PBE gives GdAg$_{2}$ in No. 139 a lattice constant a of 3.781 Å and a lattice constant c of 9.396 Å. When it is measured, a = 3.743, c = 9.352 Å (diffraction).
revPBE predicts that Ca10Ge16B6O51 in Pba2 has a volume of 12.0 Å³/atom.
LAK gives double perovskite Ba$_{2}$NiWO$_{6}$ a volume of 13.6 Å³/atom. Measurements on it find a volume of 13.11 Å³/atom (diffraction).
r2SCANh gives K$_{2}$AgIn$_{3}$Se$_{6}$ in No. 15 a theoretical least direct gap of 2.16 eV.
RPBE gives MnNb2O6 in Pbcn a volume of 12.3 Å³/atom. Experiment gives it a volume of 11.73 Å³/atom (diffraction).
AFQMC, under hydrostatic pressure predicts that YAlO$_{3}$ in No. 62 (r²SCAN-relaxed geometry) (remark: in a supercell of 20 atoms, carried to the infinite crystal by the RPA) has a bulk modulus of 207 GPa. Measurements on it find a bulk modulus of 204 GPa (room-temperature measured value quoted from Poirier).
PBE+D3 gives ICl in P21/c a theoretical band gap of 1.64 eV.
r2SCAN0 predicts that Ag$_{2}$PdO$_{2}$ in No. 71 has a theoretical band gap of 1.97 eV.
PBE0 gives EuRu4Sb12 in Im-3 a lattice constant a of 9.280 Å. Experimentally, it has a = 9.282 Å (X-ray diffraction).
HSE06 predicts that w-AlN (r²SCAN-relaxed geometry) has a theoretical least direct gap of 5.60 eV. Experimentally, it has a band gap of 6.2 eV (2H, 300 K).
HSEsol predicts that B2 CsBr has a lattice constant a of 4.249 Å. When it is measured, a = 4.29 Å (CsCl type (B2), 298 K).
AM05 gives C15 NbCr2 in Fd-3m a formation energy of -0.04 eV/atom. Experiment gives it a formation enthalpy of -5 kcal/mol (298 K).
revPBE+D3 gives Pd2HfIn in Fm-3m a volume of 17.1 Å³/atom.
HSE06 gives half-Heusler MnIrSn a formation energy of -0.36 eV/atom.
r2SCAN+D4 predicts that EuO in Fm-3m has a volume of 15.9 Å³/atom. When EuO (Fm-3m) is measured, the volume is 17.01 Å³/atom (diffraction).
r²SCAN predicts that D022 TaAl$_{3}$ in No. 139 has a volume of 15.7 Å³/atom. Measurements on TaAl3 (I4/mmm) find a volume of 15.75 Å³/atom (293 K, diffraction).
OFR2 predicts that rock-salt NaBr in Fm-3m has a TO phonon at Γ of 147 cm⁻¹. Experiment gives it a zone-centre TO phonon of 135 cm⁻¹ (far-infrared spectroscopy).
LDA predicts that BaY$_{2}$CuO$_{5}$ in No. 62 has a volume of 13.0 Å³/atom. Measurements on BaY2CuO5 (Pnma) find a volume of 13.65 Å³/atom (diffraction).
BLYP gives CsSmCdSe$_{3}$ in No. 63 a formation energy of -1.42 eV/atom.
HSEsol predicts that Co$_{2}$MnGe in No. 225 has a formation energy of -0.24 eV/atom. Experimentally, it has a formation enthalpy of -127 kJ/mol (give or take 0.031, at 298 K, by direct synthesis calorimetry).
vdW-DF3-opt2 predicts that siderite (FeCO$_{3}$) has a formation energy of -1.30 eV/atom. As measured, it has a formation enthalpy of -178.7 kcal/mol, or -1.55 eV/atom (siderite, 298 K).
B3LYP gives rutile ZnF$_{2}$ in No. 136 (remark: of the electrons alone, at long wavelengths) a refractive index of 1.52 and a birefringence of 0.0335. In the lab, ZnF2 (P42/mnm) shows a refractive index of 1.497 (rutile, single crystal).
RPBE gives Ce$_{7}$Ni$_{3}$ in No. 186 a bulk modulus of 30 GPa. Experiment gives it a bulk modulus of 24.6 GPa (298 K, isothermal).
vdW-DF3-opt2 gives EuIr$_{2}$Si$_{2}$ in No. 139 a magnetic moment of 1.35 μB/atom.